Calculated properties

At the HSE06 level, tetragonal BaSrFe2O6 (P4/mmm) shows a calculated band gap of 0.0 eV.
According to HISS, CuAl2-type AgIn2 (uniaxially strained by +1.5% along [001], zero transverse strain) has a calculated band gap of 0.0 eV. In experiments on unstrained AgIn2 (C16, I4/mcm), the band gap is 0 eV (a metal, no gap).
According to HSE06, rhombohedral Pt2Ge3Se5 (R-3m) has a calculated band gap of 0.0 eV.
At the LDA+U level, trigonal Cu2GaInO4 (P-3m1) shows a calculated band gap of 0.8 eV.
At the PBEsol+SOC level, hexagonal FeCoSi (P63/mmc) (same cell size and shape as FeCoGa) shows a calculated band gap of 0.0 eV.
According to optB88-vdW, orthorhombic MgHg2ZnTe4 (Pmm2) has a calculated band gap of 0.3 eV.
At the HSE06 level, Cu4AlGa (Pmc21) (on the lattice of Au4AlGa) shows a calculated band gap of 0.0 eV.
At the TASK level, monoclinic BeCdZn2TeSe3 (Pm) shows a calculated band gap of 1.7 eV.
According to GLLB-SC, rhombohedral Mo4TeS7 (R3m) has a calculated band gap of 1.4 eV.
At the HISS level, tetragonal CrAlF6 (P4/mmm) (ordered P4/mmm structure with 33% unlike-atom pairs) shows a calculated band gap of 5.5 eV.
According to HSE06, rhombohedral MgSnF6 (R-3) has a calculated band gap of 7.6 eV.
According to HSE06, FePd6Cu (P4/mmm) has a calculated band gap of 0.0 eV.
According to PBEsol, tetragonal CaNi2As2 (P4/nmm) (biaxially strained by -1.5% in the (001) plane) has a calculated band gap of 0.0 eV. In the lab, unstrained CaNi2As2 (I4/mmm) shows a band gap of 0 eV (a metal, no gap).
At the LDA (VWN) level, hexagonal IrCo5 (P-62m) shows a calculated band gap of 0.0 eV.
According to LDA, monoclinic CoNiAlSi2 (Cm) has a calculated band gap of 0.0 eV.
According to HSE06+SOC, trigonal Co2Ga2Se5 (P-3m1) (under an applied pressure of 4.5 GPa) has a calculated band gap of 0.0 eV.
At the MS1 level, triclinic SnC2N2Se2 (P-1) (under an applied pressure of 1 GPa) shows a calculated band gap of 2.3 eV.
According to TM, C2H8Cl2N4Te2Zn (P-1) has a calculated band gap of 2.8 eV.
According to GW (G0W0@PBEsol), cubic FeMo (Pm-3m) has a calculated band gap of 0.0 eV.
According to HSE06, monoclinic BeAs2 (C2/c) (under an applied pressure of 8 GPa) has a calculated band gap of 1.0 eV.
According to GW (G0W0@HSE06), trigonal MgCd2O3 (P3m1) has a calculated band gap of 1.4 eV.
At the r2SCAN level, LaPtAsO (P4/nmm) shows a calculated band gap of 0.0 eV.
At the r2SCAN level, cubic TiMn4Mo (F-43m) shows a calculated band gap of 0.0 eV.
At the B3PW91 level, tetragonal Hg2MgSTe2 (I-4m2) ((110) in-plane biaxial strain of +1%, no out-of-plane cell relaxation) shows a calculated band gap of 1.2 eV.
According to PBEsol+DMFT, tetragonal Ni2W2Si3Ge (P4mm) ([100]–[001] shear strain: +4.5%) has a calculated band gap of 0.0 eV.
At the rev-vdW-DF2 level, monoclinic C6H5NO3 (P21/m) (under an applied pressure of 2 GPa) shows a calculated band gap of 2.5 eV.
At the HSE06 level, Hf3Pt (Cmcm) shows a calculated band gap of 0.0 eV.
At the HSE06 level, rhombohedral Mo6Al7 (R-3m) (-2% uniaxial deformation along [0001]) shows a calculated band gap of 0.0 eV.
At the HSE06 level, trigonal Ga3AlN2As2 (P3m1) shows a calculated band gap of 0.0 eV.
At the r2SCAN+D3(BJ) level, monoclinic C6H8N2O2 (P21/c) shows a calculated band gap of 2.4 eV.
According to PBEsol, triclinic NiAg2Cu2Ir2 (P1) (ordered P1 structure with 68% unlike-atom pairs) has a calculated band gap of 0.0 eV.
At the PBEsol+D3 level, triclinic C20H20F6O4PS12 (P-1) shows a calculated band gap of 0.0 eV.